{"compound": "corundum (Al2O3)", "method": "r2SCAN meta-GGA", "mean linear thermal expansion at 300 K in the full quasi-harmonic approximation by r2SCAN [10⁻⁶/K]": 5.7, "share of the positive part of the expansion at 300 K that modes with a negative Grüneisen parameter cancel, by r2SCAN [%]": 0.00, "ratio of the lattice thermal conductivity to the linear expansion at 300 K in r2SCAN [MW/m]": 6.51, "expt.": "linear thermal expansion coefficient 5.5 10⁻⁶/K (polycrystal, 293 K)"}
{"compound": "Cs2CaCdF6", "space_group": "Fm-3m, cubic", "method": "r2SCAN meta-GGA", "mean linear thermal expansion at 300 K in the full quasi-harmonic approximation by r2SCAN [10⁻⁶/K]": 16.9, "share of the positive part of the expansion at 300 K that modes with a negative Grüneisen parameter cancel, by r2SCAN [%]": 1, "thermal pressure coefficient with every mode excited by r2SCAN [MPa/K]": 2.87}
{"compound": "PdBi", "space_group": "P6_3/mmc, hexagonal", "method": "r2SCAN meta-GGA", "mean linear thermal expansion at 300 K in the full quasi-harmonic approximation by r2SCAN [10⁻⁶/K]": 14.5, "share of the positive part of the expansion at 300 K that modes with a negative Grüneisen parameter cancel, by r2SCAN [%]": 0.00}
{"compound": "AgSc2AsTe2", "space_group": "R-3m, rhombohedral", "method": "r²SCAN+rVV10", "mean linear thermal expansion at 300 K in the full quasi-harmonic approximation by r2SCAN [10⁻⁶/K]": 16.5, "share of the positive part of the expansion at 300 K that modes with a negative Grüneisen parameter cancel, by r2SCAN [%]": 0.00, "adiabatic warming under pressure at 300 K by r2SCAN with dispersion forces [K/GPa]": 8}
{"compound": "Be2GeO4", "space_group": "I-4, tetragonal", "method": "r2SCAN meta-GGA", "mean linear thermal expansion at 300 K in the full quasi-harmonic approximation by r2SCAN [10⁻⁶/K]": 4.0, "share of the positive part of the expansion at 300 K that modes with a negative Grüneisen parameter cancel, by r2SCAN [%]": 2, "ratio of the lattice thermal conductivity to the linear expansion at 300 K in r2SCAN [MW/m]": 14.27}
{"compound": "CaPtSn2O6", "space_group": "Cmmm, orthorhombic", "method": "r2SCAN meta-GGA", "mean linear thermal expansion at 300 K in the full quasi-harmonic approximation by r2SCAN [10⁻⁶/K]": 6.1, "share of the positive part of the expansion at 300 K that modes with a negative Grüneisen parameter cancel, by r2SCAN [%]": 3, "ratio of the lattice thermal conductivity to the linear expansion at 300 K in r2SCAN [MW/m]": 3.18}
{"compound": "AlWO4", "space_group": "C2/m, monoclinic", "method": "r2SCAN meta-GGA", "mean linear thermal expansion at 300 K in the full quasi-harmonic approximation by r2SCAN [10⁻⁶/K]": 4.0, "share of the positive part of the expansion at 300 K that modes with a negative Grüneisen parameter cancel, by r2SCAN [%]": 2, "ratio of the lattice thermal conductivity to the linear expansion at 300 K in r2SCAN [MW/m]": 8.47}
{"compound": "CrZrV2O6", "space_group": "R3", "method": "r2SCAN meta-GGA", "mean linear thermal expansion at 300 K in the full quasi-harmonic approximation by r2SCAN [10⁻⁶/K]": 5.1, "share of the positive part of the expansion at 300 K that modes with a negative Grüneisen parameter cancel, by r2SCAN [%]": 1, "ratio of the lattice thermal conductivity to the linear expansion at 300 K in r2SCAN [MW/m]": 3.12}
{"compound": "La3Se4", "space_group": "I-43d, cubic", "method": "r2SCAN meta-GGA", "mean linear thermal expansion at 300 K in the full quasi-harmonic approximation by r2SCAN [10⁻⁶/K]": 18.9, "share of the positive part of the expansion at 300 K that modes with a negative Grüneisen parameter cancel, by r2SCAN [%]": 0.00}
{"compound": "zircon-type YAsO4", "space_group": "I41/amd", "method": "r2SCAN meta-GGA", "mean linear thermal expansion at 300 K in the full quasi-harmonic approximation by r2SCAN [10⁻⁶/K]": 3.9, "share of the positive part of the expansion at 300 K that modes with a negative Grüneisen parameter cancel, by r2SCAN [%]": 17, "ratio of the lattice thermal conductivity to the linear expansion at 300 K in r2SCAN [MW/m]": 3.53}
{"compound": "RhBO3", "space_group": "R-3c, rhombohedral", "method": "r2SCAN meta-GGA", "mean linear thermal expansion at 300 K in the full quasi-harmonic approximation by r2SCAN [10⁻⁶/K]": 4.3, "share of the positive part of the expansion at 300 K that modes with a negative Grüneisen parameter cancel, by r2SCAN [%]": 4, "ratio of the lattice thermal conductivity to the linear expansion at 300 K in r2SCAN [MW/m]": 14.93}
{"compound": "Ga3Si6P3N16", "space_group": "P1, triclinic", "method": "r2SCAN meta-GGA", "mean linear thermal expansion at 300 K in the full quasi-harmonic approximation by r2SCAN [10⁻⁶/K]": 1.6, "share of the positive part of the expansion at 300 K that modes with a negative Grüneisen parameter cancel, by r2SCAN [%]": 6, "lowest thermal expansion in any direction at 300 K by r2SCAN [10⁻⁶/K]": 1.1, "highest thermal expansion in any direction at 300 K by r2SCAN [10⁻⁶/K]": 2.0}
{"compound": "TaBO4", "space_group": "I41/amd", "method": "r2SCAN meta-GGA", "mean linear thermal expansion at 300 K in the full quasi-harmonic approximation by r2SCAN [10⁻⁶/K]": 3.1, "share of the positive part of the expansion at 300 K that modes with a negative Grüneisen parameter cancel, by r2SCAN [%]": 2, "ratio of the lattice thermal conductivity to the linear expansion at 300 K in r2SCAN [MW/m]": 14.98}
{"compound": "ZrW2N4", "space_group": "Pbcn, orthorhombic", "method": "r2SCAN meta-GGA", "mean linear thermal expansion at 300 K in the full quasi-harmonic approximation by r2SCAN [10⁻⁶/K]": 4.0, "share of the positive part of the expansion at 300 K that modes with a negative Grüneisen parameter cancel, by r2SCAN [%]": 0.00, "ratio of the lattice thermal conductivity to the linear expansion at 300 K in r2SCAN [MW/m]": 6.37}
{"compound": "YCoC", "space_group": "P4_2/mmc, tetragonal", "method": "r2SCAN meta-GGA", "mean linear thermal expansion at 300 K in the full quasi-harmonic approximation by r2SCAN [10⁻⁶/K]": 5.8, "share of the positive part of the expansion at 300 K that modes with a negative Grüneisen parameter cancel, by r2SCAN [%]": 3}
{"compound": "LiC6", "space_group": "P6/mmm, hexagonal", "method": "r²SCAN+rVV10", "mean linear thermal expansion at 300 K in the full quasi-harmonic approximation by r2SCAN [10⁻⁶/K]": 15.5, "share of the positive part of the expansion at 300 K that modes with a negative Grüneisen parameter cancel, by r2SCAN [%]": 0.00, "product of Young's modulus and the square of r2SCAN's mean linear expansion at 300 K with dispersion forces [J/(m³ K²)]": 62.1}